Calculated properties

Within r2SCAN, MoSi2-type Ti2Pd (remark: without LO-TO splitting) is found to have an ω_max(Γ) of 318 cm^-1. SnGe4Pb (space group Imm2, #44) (at 3 GPa) was studied in PBEsol (remark: without LO-TO splitting), where its ω_max(Γ) equals 269 cm^-1. Experiment gives unstrained CdTe (F-43m) a highest zone-centre phonon of 141 cm⁻¹ (Raman scattering). Within PET-OMat-S (machine-learned potential), wurtzite CdTe (space group P63mc, #186) (+3% shear deformation between [11-20] and [1-100]) (remark: without LO-TO splitting) is found to have an ω_max(Γ) of 135 cm^-1. Within r2SCAN, CaF2-type NiSi2 (+1% uniaxial strain parallel to [110]) (remark: without LO-TO splitting) is found to have an ω_max(Γ) of 344 cm^-1. Pd8Zn (space group I4/mmm, #139) was studied in PBEsol (remark: without LO-TO splitting), where its ω_max(Γ) equals 214 cm^-1. AuAg2Zn (space group P4/mmm, #123) was studied in HSE06 (remark: without LO-TO splitting), where its ω_max(Γ) equals 166 cm^-1. PtZnC4N4 (space group P42/mcm, #132) was studied in r2SCAN (remark: without LO-TO splitting), where its ω_max(Γ) equals 2292 cm^-1. Within MACE-MPA-0 (machine-learned potential), MnPt2 (space group Immm, #71) (remark: not the ground state; without LO-TO splitting) is found to have an ω_max(Γ) of 193 cm^-1. Within r2SCAN, Cs2PbS2O8 (space group R-3m, #166) (remark: without LO-TO splitting) is found to have an ω_max(Γ) of 1158 cm^-1. Li2CdI4 (space group C2/m, #12) was studied in r2SCAN (remark: without LO-TO splitting), where its ω_max(Γ) equals 309 cm^-1. Within MACE-MPA-0 (machine-learned potential), K2TlAsCl6 (space group R3, #146) ((11-20) in-plane biaxial strain of +0.8%) (remark: without LO-TO splitting) is found to have an ω_max(Γ) of 250 cm^-1. When unstrained Sn (beta-Sn, body-centred tetragonal, I41/amd) is measured, the highest zone-centre phonon is 125.1 cm⁻¹ (300 K, Raman scattering). Within r2SCAN, β-Sn (space group I41/amd) (+1.6% biaxial strain in the (100) plane, other dimensions held) (remark: without LO-TO splitting) is found to have an ω_max(Γ) of 118 cm^-1. Within PET-OMat-S (machine-learned potential), Li4MgN2 (space group R-3m, #166) (remark: without LO-TO splitting) is found to have an ω_max(Γ) of 654 cm^-1. Ba2Rh2Al (space group R-3m) was studied in SevenNet-0 (machine-learned potential) (remark: without LO-TO splitting), where its ω_max(Γ) equals 298 cm^-1. CdHfO3 (space group R-3) was studied in PBEsol (remark: without LO-TO splitting), where its ω_max(Γ) equals 640 cm^-1. Within r2SCAN, Li2Tl2STe3 (space group C2) (+0.5% biaxial strain in the (001) plane) (remark: without LO-TO splitting) is found to have an ω_max(Γ) of 367 cm^-1. Ba2SrWO6 (space group Fm-3m, #225) was studied in r2SCAN (remark: without LO-TO splitting), where its ω_max(Γ) equals 849 cm^-1. Within r2SCAN+rVV10, Pt3S4Se2 (space group P3m1, #156) (remark: without LO-TO splitting) is found to have an ω_max(Γ) of 338 cm^-1. Within PBEsol, TaAlRu4 (space group F-43m, #216) (remark: without LO-TO splitting) is found to have an ω_max(Γ) of 362 cm^-1. Within r2SCAN, Ba2TlIO6 (space group R-3, #148) (remark: without LO-TO splitting) is found to have an ω_max(Γ) of 654 cm^-1. Within r2SCAN, SnGe3Se2Te2 (space group Cm, #8) (remark: without LO-TO splitting) is found to have an ω_max(Γ) of 189 cm^-1. Hf4PtCo (space group P4/mmm, #123) was studied in HSE06 (remark: without LO-TO splitting), where its ω_max(Γ) equals 174 cm^-1. SbN9 (space group R-3, #148) (at 4 GPa) was studied in HSE06+D3(BJ) (remark: without LO-TO splitting), where its ω_max(Γ) equals 2300 cm^-1. Within HSE06, PtCuAgZn (space group P4mm, #99) (remark: without LO-TO splitting) is found to have an ω_max(Γ) of 207 cm^-1. Within MACE-MPA-0 (machine-learned potential), V3Al (space group Pm-3n) (remark: without LO-TO splitting) is found to have an ω_max(Γ) of 292 cm^-1. Within SevenNet-0 (machine-learned potential), Ti4AuInC2 (space group P-6m2) (remark: without LO-TO splitting) is found to have an ω_max(Γ) of 499 cm^-1. CsAlSi (space group P-6m2, #187) was studied in HSE06 (remark: without LO-TO splitting), where its ω_max(Γ) equals 437 cm^-1. CsRbK2Cd4As4 (space group C2/m, #12) was studied in r2SCAN (remark: without LO-TO splitting), where its ω_max(Γ) equals 201 cm^-1. Within MACE-MPA-0+D3(BJ) (machine-learned potential), cubic CaSiO3 perovskite (space group Pm-3m, #221) (+2% uniaxial strain parallel to [001]) (remark: without LO-TO splitting) is found to have an ω_max(Γ) of 750 cm^-1. rock-salt ZrS (space group Fm-3m) was studied in PET-OMat-S (machine-learned potential) (remark: without LO-TO splitting), where its ω_max(Γ) equals 208 cm^-1. Within PBEsol, CsZn4P2As (space group P4/mmm) (on the lattice of CsCd4P2As) (remark: without LO-TO splitting) is found to have an ω_max(Γ) of 242 cm^-1. Within PBEsol, Ba2LaNbO6 (space group C2/m, #12) (-2% uniaxial strain parallel to [100]) (remark: without LO-TO splitting) is found to have an ω_max(Γ) of 756 cm^-1.